Computed values

| crystal | symmetry | system | functional | result | measured |
|---|---|---|---|---|---|
| In2GaAlO6 | P-6m2 | - | PBEsol | unit-cell parameter a 3.294 Å; c 11.98 Å | - |
| Ge3BrI5 | P3m1 | In substituting for Ge (site 2 of 3), 8.33% In | r2SCAN+rVV10 | unit-cell parameter a 4.202 Å; c 20.49 Å; mean dopant–neighbour distance over the 6 closest atoms 3.084 Å; change in average atomic volume 0.715 % | - |
| monoclinic In3Ga4As7 | Cm | - | PBE | unit-cell parameter a 7.279 Å; lattice parameter b 4.203 Å; c 24.18 Å | - |
| hexagonal TaMoS4 | P-6m2 | biaxially strained by +1% in the (0001) plane | PBE+D3(BJ) | unit-cell parameter a 3.260 Å; c 11.98 Å | - |
| trigonal SnCd2Se2Te | P3m1 | S at the Se position (SSe) (next to 3 Cd and 3 Sn), 1 out of 8 | PBEsol | unit-cell parameter a 4.137 Å; c 10.06 Å; mean dopant–neighbour distance over the 6 closest atoms 2.834 Å; change in average atomic volume -0.841 % | - |
| tetragonal ordered W0.5Mo0.5O3 | P4mm | Nb at the W position (NbW), biaxial ε∥ = -1.5% on (001), doping level 1/4 | PBE | unit-cell parameter a 5.251 Å; c 4.235 Å; mean dopant–neighbour distance over the 5 closest atoms 1.921 Å; change in average atomic volume 1.568 % | - |
| trigonal ordered In0.25Ga0.75S | P3m1 | Ge at the Ga position (GeGa) (site 3 of 3), Ge doping level: 8.33% | PBE+D3(BJ) | unit-cell parameter a 3.673 Å; c 15.56 Å; mean dopant–neighbour distance over the 4 closest atoms 2.462 Å; change in average atomic volume 0.682 % | - |
| alpha-aluminum | - | - | PBEsol | unit-cell parameter a 4.012 Å; ρ 2.775 g cm⁻³; average nearest-neighbor distance 2.837 Å; shortest interatomic distance 2.837 Å | a = 4.05 Å, density = 2.7 g/cm³ (cast) |
| trigonal HfSiC2 | P3m1 | - | r2SCAN | unit-cell parameter a 3.365 Å; c 5.339 Å; ρ 7.314 g cm⁻³; average nearest-neighbor distance 1.946 Å; shortest interatomic distance 1.848 Å | - |
| rock-salt hafnium mononitride | - | F at the N position (FN), 1 out of 16 | r2SCAN | unit-cell parameter a 4.532 Å; mean dopant–neighbour distance over the 6 closest atoms 2.458 Å; change in average atomic volume 1.343 % | - |
| NbWS4 | Pmma | - | PBE+D3(BJ) | unit-cell parameter a 11.95 Å; lattice parameter b 3.229 Å; c 5.607 Å; ρ 6.216 g cm⁻³; average nearest-neighbor distance 2.418 Å; mean interlayer distance 5.976 Å | - |
| half-Heusler GdPtBi | - | Sn at the Bi position (SnBi), 1 out of 8 | PBEsol | unit-cell parameter a 6.676 Å; mean dopant–neighbour distance over the 4 closest atoms 2.826 Å; change in average atomic volume -0.388 % | - |
| paraelectric antimony sulfide iodide | Pnma | Mg at the Sb position (MgSb), 1 out of 8 | r2SCAN+D3(BJ) | unit-cell parameter a 8.690 Å; lattice parameter b 3.997 Å; c 10.38 Å; mean dopant–neighbour distance over the 3 closest atoms 2.539 Å; change in average atomic volume -0.294 % | - |
| tetragonal GdRuPdSi2 | I-4m2 | - | PBE | unit-cell parameter a 4.089 Å; c 10.14 Å; ρ 8.244 g cm⁻³; average nearest-neighbor distance 2.569 Å; shortest interatomic distance 2.426 Å | - |
| CaCdI4 | P2/m | - | PBE+D3(BJ) | unit-cell parameter a 6.901 Å; lattice parameter b 4.324 Å; c 7.509 Å; ρ 4.892 g cm⁻³; average nearest-neighbor distance 3.037 Å; angle β between the conventional lattice vectors a and c 90.32 degrees | - |
| tetragonal Hf2TiCN2 | I4mm | W at the Ti position (WTi), 1 out of 5 | PBEsol | unit-cell parameter a 3.158 Å; c 13.35 Å; mean dopant–neighbour distance over the 6 closest atoms 2.238 Å; change in average atomic volume 0.151 % | - |
| Heusler Co2MnGa | Fm-3m | - | PBEsol | unit-cell parameter a 5.633 Å; ρ 9.013 g cm⁻³; average nearest-neighbor distance 2.439 Å; shortest interatomic distance 2.439 Å | a = 5.77 Å (L21 full Heusler, 300 K, powder XRD) |
| Ga2AlSb3 | Cm | - | r2SCAN | unit-cell parameter a 22.58 Å; lattice parameter b 4.354 Å; c 7.528 Å; angle β between the conventional lattice vectors a and c 109.4 degrees | - |
| trigonal MgCd3Zn2Te6 | P3m1 | - | PBEsol | unit-cell parameter a 4.470 Å; c 22.17 Å | - |
| tetragonal WMoCuAl5 | P4/mmm | - | PBEsol | unit-cell parameter a 3.755 Å; c 8.179 Å | - |
| rhombohedral HfNbC2 | R-3m | Mo at the Nb position (MoNb), 1 out of 7 | r2SCAN | unit-cell parameter a 3.207 Å; c 15.78 Å; mean dopant–neighbour distance over the 6 closest atoms 2.250 Å; change in average atomic volume -0.608 % | - |
| thortveitite-type magnesium pyroarsenate | C2/m | P at the O position (PO) (site 2 of 3), P doping level: 4.76% | PBE | unit-cell parameter a 6.827 Å; lattice parameter b 8.674 Å; c 4.942 Å; mean dopant–neighbour distance over the 2 closest atoms 2.243 Å; change in average atomic volume 4.320 % | - |
| ZnO | P42/mnm | Cu substituting for Zn, 25% Cu | PBEsol | unit-cell parameter a 5.565 Å; c 3.169 Å; mean dopant–neighbour distance over the 4 closest atoms 1.980 Å; change in average atomic volume -0.608 % | - |
| orthorhombic Ti3WCN | Imm2 | Mo at the W position (MoW), Mo doping level: 20% | PBE | unit-cell parameter a 4.146 Å; lattice parameter b 4.279 Å; c 8.716 Å; mean dopant–neighbour distance over the 3 closest atoms 2.072 Å; change in average atomic volume 0.017 % | - |